Computed values

monoclinic Co2 Ge5 Li3 Ni3 Sc1 Ti4 [C2] by r²SCAN -> atomic volume 13.3 Å³ per atom
orthorhombic Cs2 S1 Se2(001) surface [Pmc21] by r²SCAN -> E_surf 0.16 J m⁻²
ScMgTiB6 [P6mm] by linear response in r²SCAN -> EPC constant λ 0.25
hexagonal Hg2 Mg1 [P6222], temperature: 300, phases: crystal by r²SCAN -> AIMD crystal volume at 300 K 22.75 Å³ per atom
KTlGa2Te3 [P2/m], (11-1) surface by r²SCAN+rVV10 -> E_surf 0.38 J m⁻²
hexagonal Ag4 Au1 Sr1 [P-6m2] by r²SCAN -> calculated density 9.21 g/cc, E_hull (compound itself excluded from the hull) 8 meV atom⁻¹, cohesive energy Ec 3.06 eV atom⁻¹, DOS(EF) 0.35 per eV per atom
rhombohedral S2 Ta1 Tl3 [R3m] by r²SCAN+rVV10 -> calculated density 9.92 g/cc, E_hull (compound itself excluded from the hull) 32 meV atom⁻¹, cohesive energy Ec 4.25 eV atom⁻¹, DOS(EF) 0.34 per eV per atom
MnFeS2 [P-3m1], (01-11) surface by r²SCAN -> E_surf 0.38 J m⁻²
tetragonal Au5 Sc4 Zr1(132) surface [P4/m] by r²SCAN -> work function Φ 3.53 eV
NaPd3Se4 [Pm-3n] by r²SCAN -> E_f -0.45 eV atom⁻¹
rhombohedral As1 Sb1 Th1 Y1 [R3m], spin-orbit: if heavy by the Boltzmann equation for a metal (r²SCAN, scaled by Ziman's formula, with PBEsol's spin-orbit correction) -> Ziman resistivity ρe-ph at T = 77 K (r²SCAN plus SOC correction, if any) 5.36 μΩ-cm
ThMnB4 [Pbam] by r²SCAN -> total magnetic moment per atom 0.00 Bohr magnetons per atom
In2Se3 [Cmc21], carriers: both by HSE -> smallest principal electron effective mass (HSE06) 0.20 m₀, largest principal electron effective mass (HSE06) 0.44 m₀, assured electron density-of-states effective mass (HSE06) 0.27 m₀, HSE06 conduction-band complexity factor 1, assured Nv*K* for electrons (HSE06) 1, smallest HSE06 direct gap between the first and second conduction bands near the band edge 0.56 eV
rhombohedral S2 Sn1 Ta1 [R-3m] by r²SCAN -> compression modulus 67 GPa
Pd5CuHg3 [P63/mcm] by r²SCAN -> total magnetic moment per atom 0.00 Bohr magnetons per atom
PaNiC2 [P4/nmm] by r²SCAN, at 300 K with vibrations -> V(300 K) from r2SCAN with phonon contributions 11.73 Å³ per atom
tetragonal F1 Ge4 H5 Pd2 Rh2 Sr5 [I-4m2] by GGA-PBEsol -> total magnetic moment per atom 0.00 Bohr magnetons per atom
tetragonal Na1 Pd1 Rh1 Sb1(113) surface [P4/nmm] by GGA-PBEsol -> E_surf 0.65 J m⁻²
cubic S4 Y3 [I-43d] by r²SCAN -> total magnetic moment per atom 0.00 Bohr magnetons per atom
Ag2PdO3 [R32], (11-26) surface by r²SCAN (remark: perhaps lowered by a distortion) -> E_surf 0.76 J m⁻²
IrZn2 [I4/mmm] by r²SCAN+rVV10 -> plasma frequency along the a axis 5.53 eV, plasma frequency ωp along b 5.53 eV, ωp,c 6.36 eV, free-carrier plasma frequency along the direction where it is highest 6.36 eV
rhombohedral C4 Mg1 Si4 [R-3m] by r²SCAN -> shear modulus of elasticity 165 GPa, tensile modulus 384 GPa
rhombohedral S3 Sb1 Sc1 [R3m] by vdW-DF-cx -> total magnetic moment per atom 0.00 Bohr magnetons per atom
cubic Ba2 Ce1 O6 Pt1 [Fm-3m] by r²SCAN -> atomic volume 15.0 Å³ per atom; vs measured: volume 14.86 Å³/atom (diffraction)
tetragonal Be3 O4 Zn1 [I-42m], temperature: 300, grain: 20 by r²SCAN -> c-axis phonon thermal conductivity κph at T = 300 K (Boltzmann transport equation, r²SCAN meta-GGA) 40.78 W m⁻¹ K⁻¹
monoclinic Hf1 S6 Tb3 [P21/m] by r²SCAN+rVV10 -> largest principal plasma frequency 1.83 eV, ratio of the largest to the intermediate principal plasma frequency 1.5
cubic Er1 H6 Mn2 [F-43m] by r²SCAN -> shear modulus of elasticity 64 GPa, tensile modulus 158 GPa
triclinic Al2 Cs2 O1 Se3 [P-1] by r²SCAN -> clamped-ion permittivity ε∞ computed with the r2SCAN functional 3.31
2H-CuInO2(20-21) surface [P63/mmc] by r²SCAN+U (remark: may be polar) -> E_surf 1.17 J m⁻²
Al5Nb3O12 [Cmcm] by an independent-particle absorption spectrum (r²SCAN+rVV10, shifted to HSE06's gap) -> calculated absorption onset offset E_onset − Eg 0.18 eV, birefringence at 589 nm 1.152, refractive index at a wavelength of 589 nm 2.79
hcp Al [P63/mmc] by r²SCAN -> shear modulus of elasticity 29 GPa, tensile modulus 80 GPa; vs measured: Al (Fm-3m): Young's modulus 69 GPa (293 K); Al (fcc, Fm-3m): shear modulus 25 GPa (298 K)
tetragonal Ag1 B2 Li1 S4 [I-4] by r²SCAN -> shear modulus of elasticity 38 GPa, tensile modulus 100 GPa